| Formula | Space group | System | Functional | Remark | Result | experiment |
|---|---|---|---|---|---|---|
| CdZnTe2 | I-42d | (110) surface, 8.9 Å film | DFT (PBEsol) | - | calculated E_gap 1.60 eV | - |
| BiSbTe3 | Cm | sheet, 2 layers | PBE+D3(BJ) | - | E_vac − E_VBM 4.83 eV | - |
| MnNiAl₂ | P4/mmm, #123 | neutral vacancy on the Al sublattice (V_Al), 32-atom cell, from the pure elements | MACE-MPA-0 (machine-learned potential) | - | E_f 2.62 eV | - |
| MgCdTe₂ | R3m, #160 | (112̄0) facet, 7.0 Å film | PBE+D3 | doubtful: it includes the strain energy of another functional's geometry | surface energy γ 0.41 J m⁻² | - |
| LaCo₂GeSi | I4mm, #107 | (100) facet, 6.0 Å film | DFT (PBE) | - | surface energy γ 1.57 J m⁻² | - |
| Pt₂GeSi | Pmc2₁, #26 | Sb on the Ge site (Sb_Ge), 1 in 8 | PET-OMat-S (machine-learned potential) | - | substitutional energy 0.79 eV | - |
| α-gallium fluoride | - | Si on the Ga site (Si_Ga), 1 in 8 | DFT-LDA | doubtful: it includes the strain energy of another functional's geometry | substitutional energy -0.35 eV | - |
| Sb6SeTe8 | P1 | neutral Te vacancy (site 5 of 8), 30-atom cell, from the pure elements | r2SCAN meta-GGA | doubtful: it includes the strain energy of another functional's geometry | E_f 1.16 eV | - |
| Al₆As₅P | P31m, #157 | (101̄0) facet, 18.1 Å film | HSE06 hybrid DFT | - | calculated E_gap 2.20 eV | - |
| MnFeCoNi | Pmm2 | (110) surface, 4.0 Å film | r²SCAN+rVV10 | - | WF 4.53 eV | - |
| In₄AlGaAs₆ | Cm, #8 | - | HSEsol | - | calculated lowest direct band-gap energy E_dir 0.703 eV | - |
| CuSn₃O₄ | Pmm2, #25 | - | DFT (PBE) | - | density of states within about 0.4 eV of the Fermi energy 0.234 states/eV per atom | - |
| GaN (gallium nitride) | - | (110)-oriented slab, about 10 Å thick, with Al for the outermost Ga | r²SCAN+D3(BJ) | - | E_vac − E_VBM 5.69 eV | - |
| ScAuGa | P6₃mc, #186 | (112̄0) facet, 8.9 Å film | DFT (PBE) | - | WF 4.34 eV | - |
| NaCoO2 | Pmmn | (010) surface, 6.5 Å film | DFT (PBEsol) | - | ⟨dNN⟩ 1.989 Å; slab thickness d between the centres of the outermost atoms 4.806 Å; min. internuclear distance 1.859 Å | - |
| BN (boron nitride) | P6̄m2, #187 | free-standing 2D crystal, 3 layers | HSE06@PBE | - | calculated lowest direct band-gap energy E_dir 5.955 eV | BN (hexagonal (layered), P63/mmc): smallest direct gap 6.42 eV (film, 300 K, photocurrent excitation spectroscopy) |
| InGa2Al2As5 | Cm | neutral As vacancy (next to 1 Ga and 3 In), 30-atom cell | DFT (PBEsol) | - | calculated width of the largest electronic gap close to EF 0.394 eV; calculated occupied-unoccupied gap 0.000 eV | - |
| Al₂NP | R3m, #160 | neutral P on the Al site (P_Al) (4-fold site), 28-atom cell | mBJ | - | calculated width of the largest electronic gap close to EF 0.656 eV; calculated occupied-unoccupied gap 0.000 eV | - |
| NiPb₃P₄ | I4̄2m, #121 | - | MACE-MPA-0 (machine-learned potential) | - | VRH shear modulus G 5.74 GPa; modulus of elasticity (Hill average) 16.61 GPa; C11 55.38 GPa; C12 49.84 GPa; C13 47.49 GPa; C33 60.27 GPa | - |
| diamond-cubic germanium | - | - | MACE-MPA-0 (machine-learned potential) | - | mean atomic volume 23.4 Å3/atom | volume 22.63 Å³/atom (298 K, diffraction) |
| Si₂CN₄ | Aea2, #41 | (100) facet, 8.3 Å film | PBE0@PBE | - | EA 2.01 eV | - |
| GaInO3 | R3c | (11-20) surface, 10.5 Å film | r2SCAN meta-GGA | - | EA 5.29 eV | - |
| B-type scandium oxide | - | neutral vacancy on the Sc sublattice (V_Sc) (site 3 of 3), 45-atom cell | DFT (PBE) | - | mean outward displacement of first-shell atoms from the defect site 0.177 Å; maximum host-atom displacement 0.302 Å | - |
| monoclinic indium monoselenide | - | free-standing 2D crystal, 4 layers | HSE06 hybrid DFT | - | E_vac − E_VBM 5.86 eV | - |
| CdSnO₃ (cadmium metastannate) | C2/m, #12 | neutral Sn on the Cd site (Sn_Cd), 30-atom cell, from the pure elements | DFT (PBEsol) | - | E_f -0.27 eV | - |
| CaCu5-type LaNi5 | P6/mmm | neutral La vacancy, 36-atom cell | r2SCAN meta-GGA | doubtful | total magnetization of the cell 14.18 Bohr magnetons | - |
| GaAl₃N₄ | Cm, #8 | - | DFT-LDA | - | mean atomic volume 10.5 Å3/atom | - |
| theta-Al₂Cu | I4/mcm, #140 | Pd on the Cu site (Pd_Cu), 1 in 8 | DFT (PBEsol) | - | substitutional energy -1.17 eV | - |
| Ni₂PAs | C2/m, #12 | (010) facet, 7.0 Å film | DFT (PBEsol) | - | ⟨dNN⟩ 2.212 Å; slab thickness d between the centres of the outermost atoms 5.905 Å; min. internuclear distance 2.140 Å | - |
| Ga₂PAs | Pmc2₁, #26 | (110) facet, 3.4 Å film | PW91 | - | EA 3.50 eV | - |
| FeNi₂ | I4/mmm, #139 | (110) facet, 7.1 Å film | DFT (PBE) | doubtful | electron spin polarization in an energy window around EF -71.22 % | - |
| β-K2CO3 | C2/c | B substituting for C, 25% B | r2SCAN meta-GGA | - | calculated width of the largest electronic gap close to EF 4.130 eV; calculated occupied-unoccupied gap 0.197 eV | - |